Computed values

| Crystal | Symmetry | Functional | Result | lab value |
|---|---|---|---|---|
| Ti₃SiO₈ | P4̄3m | DFT-HSE06 | theoretical Eg^dir 3.86 eV | - |
| α-PbO2-type calcium chloride | - | DFT-HSE06 | theoretical Eg^dir 7.11 eV | CaCl2 (Pnnm): band gap = 10.5 eV (single crystal, XPS and quantum yield) |
| HfAg₂Te₃ | C2/m | DFT-HSE06 | theoretical Eg^dir 1.22 eV; theoretical band gap in the presence of spin-orbit coupling 0.97 eV | - |
| bismuth tantalate (BiTaO₄) | Pbcn | DFT-HSE06 | theoretical Eg^dir 4.20 eV; theoretical band gap in the presence of spin-orbit coupling 3.37 eV | BiTaO4 (P-1): band gap = 2.77 eV (powder, UV-visible diffuse reflectance); BiTaO4 (P-1): band gap = 3.06 eV (powder, UV-vis diffuse reflectance) |
| CrLiSi₂O₆ | C2/c | r2SCAN+U | theoretical Eg^dir 3.71 eV | - |
| ZnAlAsS | Pmn21 | DFT-HSE06 | theoretical Eg^dir 2.59 eV | - |
| BiAl(BO3)2 | C2 | r2SCAN0 | theoretical Eg^dir 7.24 eV; crystal density 4.41 g/cc; decomposition energy (negative if stable) 24 meV atom⁻¹ | - |
| BeHCl | Cmc2₁ | DFT-HSE06 | theoretical Eg^dir 7.04 eV | - |
| Sr₃SiO | Pnma | DFT-HSE06 | theoretical Eg^dir 0.76 eV; theoretical band gap in the presence of spin-orbit coupling 0.75 eV | optical gap = 0.84 eV (from a Tauc plot for a direct gap, at room temperature, by diffuse reflectance, on a pressed powder) |
| Mn₂NaCl₆ | C2/m | DFT-HSE06 | theoretical Eg^dir 0.69 eV | - |
| CaLiP | Pnma | DFT-r2SCAN | theoretical Eg^dir 1.66 eV | - |
| Ga₄CaBaO₈ | Imm2 | HSEsol | theoretical Eg^dir 4.94 eV; crystal density 5.09 g/cc; decomposition energy (negative if stable) -6 meV atom⁻¹ | - |